At the MACE-MPA-0+D3(BJ) (machine-learned potential) level, rhombohedral InGa₃O₆ (space group R3) shows an average volume per atom of 10.5 Å^3/atom.

At the r2SCAN level, the (010) surface plane of orthorhombic IrPdGe₂ (space group Pmc2₁) (6.2 Å film) shows a workfunction of 4.39 eV.

According to r2SCAN, a neutral native Ge interstitial (Geᵢ) in trigonal Sn₂SiGe₃ (space group P3m1) (24-atom cell) has a N(E) within ~0.4 eV of EF of 0.145 states/eV per atom.

According to optB88-vdW, Sb substituting for S (site 2 of 4) in Mo3ReS8 (space group Imm2) (12.5% Sb) (remark: doubtful: the average over energy may be far from the value at the Fermi level itself, and can even change the other way) has a N(E) within ~0.4 eV of EF of 0.044 states/eV per atom.

According to r2SCAN, neutral H in an interstitial position (Hᵢ) in rhombohedral Hf₂Zr₂TiN₅ (space group R3m) (40-atom cell) has a maximum atomic displacement in the host lattice of 0.131 Å.

According to PBEsol, the (100) surface plane of orthorhombic nickel germanide (8.0 Å film) has an average nearest-neighbor distance of 2.349 Å, a height difference between the highest and lowest nuclei in the film of 7.187 Å and a shortest nearest-neighbor distance of 2.314 Å.

At the PBE+D3(BJ) level, Au3In (space group Pmmn) shows a N(E) within ~0.2 eV of EF of 0.294 states/eV per atom.

At the SevenNet-0 (machine-learned potential) level, a N-for-O substitution (N(O)) (site 2 of 5) in trigonal ZnPb₂SnO₅ (space group P3m1) (1 in 20) (remark: doubtful: it includes the strain energy of another functional's geometry) shows a substitution energy E_sub of 3.31 eV.

At the PW91 level, CoNiSi (space group F-43m) shows a N(E) within ~0.4 eV of EF of 1.293 states/eV per atom, a degree of spin polarisation around EF of -57.59 % and a largest atomic spin magnetic moment of 1.322 μ_B.

At the PBE level, BaCa2F6 (space group Immm) shows a calculated energy gap of 6.76 eV.

According to PBEsol, rocksalt sodium bromide (space group Fm3̄m) has a calculated energy gap of 4.08 eV. In the lab, it shows a band gap of 7.1 eV.

According to MACE-MPA-0 (machine-learned potential), TiSnS4 (space group Imma) has an average volume per atom of 22.2 Å^3/atom.

According to PBEsol, the (0001) surface plane of rhombohedral GaInO₃ (space group R3̄) (18.8 Å film) has a CBM depth below vacuum of 4.51 eV.

According to PBEsol, the (100) surface plane of monoclinic Mg₄PdZn (space group C2/m) (15.1 Å film) (remark: doubtful: it includes the strain energy of another functional's geometry) has a surface energy of 0.94 J/m^2.

At the PBE level, the (111) surface of NiCu2 (space group Fm-3m) (9.5 Å film) shows a workfunction of 5.07 eV.

At the r2SCAN level, a two-dimensional (2D) nanosheet of GeSb₂Se₄ (under +2.4% of biaxial strain in its plane) (remark: doubtful) shows a CBM depth below vacuum of 5.94 eV.

According to optB86b-vdW, the (100) surface plane of β-gallium(III) oxide (17.9 Å film) has an ionization energy of 7.21 eV.

At the PBEsol level, the (11-20) surface of Na2PdC2 (space group P-3m1) (6.7 Å film) shows a CBM depth below vacuum of 3.47 eV.

According to PBEsol, the (112̄0) surface plane of trigonal NaSbTe₂ (space group P3m1) (10.4 Å film) (remark: doubtful: the cells may differ in a second way, such as a distortion that only some of them made, so their differences needn't come from the stated change) has an ionization energy of 4.96 eV.

According to LDA, the (11-20) surface of Ge6SiC (space group P3m1) (9.5 Å film) has an ionization energy of 4.40 eV.

At the LDA level, the (001) surface plane of orthorhombic ZrGaH₃ (space group Cmcm) (8.2 Å film) (remark: doubtful: the cell's symmetry or starting geometry may have kept it from a lower structure) shows a N(E) within ~0.2 eV of EF of 0.234 states/eV per atom.

At the PBE level, the (010) surface plane of monoclinic HfZrN₂ (space group C2/m) (6.5 Å film) shows an average nearest-neighbor distance of 2.155 Å, a height difference between the highest and lowest nuclei in the film of 4.672 Å and a shortest nearest-neighbor distance of 2.114 Å.

According to PET-MAD-S 1.6 (machine-learned potential), the (110) surface plane of CsCl-type MgAu (4.7 Å film) has a surface energy of 0.97 J/m^2.

According to MACE-MPA-0 (machine-learned potential), a neutral vacant O site (Va(O)) (site 1 of 4) in monoclinic LaYTa₂O₈ (space group C2) (24-atom cell, from the pure elements) has an E_form of 6.29 eV.